Simulation summary

Task: estimate the r²SCAN+rVV10 result for CeLi₂S₃ (space group Cmmm).
Answer: V/N 21.7 A^3/atom

Task: estimate the DFT-PBEsol result for Zr5Pb3Po (space group P63/mcm).
Answer: V/N 23.0 A^3/atom

Task: estimate the r²SCAN+rVV10 result for HgPbRb₂Br₆ (space group Fm-3m).
Answer: V/N 36.8 A^3/atom

Q: What does DFT-r2SCAN give for rhombohedral KIO₃ (space group R3m)?
A: The V/N is 17.9 A^3/atom.
As measured, KIO3 (P1) has a volume of 17.76 Å³/atom (diffraction).

Q: What does DFT-r2SCAN give for PtMgLa (space group P-62m)?
A: The V/N is 23.5 A^3/atom.

Task: estimate the DFT-HSE06 result for AlN (space group P6₃/mmc).
Answer: V/N 8.4 A^3/atom
Experiment gives AlN (P63mc) a volume of 10.43 Å³/atom (diffraction).

Q: What does r²SCAN+rVV10 give for ZrPO₃N (space group Ima2)?
A: The V/N is 10.8 A^3/atom.

Q: What does DFT-r2SCAN give for V₁₂Sr₁₉O₄₉ (space group P3) (non-spin-polarized)?
A: The V/N is 16.4 A^3/atom.

Q: What does DFT-r2SCAN give for hexagonal AlPdY (space group P-62m)?
A: The V/N is 19.8 A^3/atom.

Task: estimate the DFT-r2SCAN result for Hf2Zr3Ir3H (space group P63/mcm).
Answer: V/N 17.3 A^3/atom

Task: estimate the DFT-HSE06 result for Zn₃YN₃ (space group P6₃/m).
Answer: V/N 14.0 A^3/atom

Task: estimate the DFT-r2SCAN result for Zr₂YCsO₆ (space group Cm).
Answer: V/N 20.4 A^3/atom

Q: What does r²SCAN+rVV10 give for NbHgO₃ (space group I4₁/amd)?
A: The V/N is 15.0 A^3/atom.

Q: What does DFT-r2SCAN give for CuAgI₂ (space group P-4m2)?
A: The V/N is 31.2 A^3/atom.

Q: What does DFT-HSE06 give for CuRbSe (space group Cmcm)?
A: The V/N is 31.8 A^3/atom.

Q: What does DFT-r2SCAN give for CaCo2PdO6 (space group C2/m)?
A: The V/N is 11.7 A^3/atom.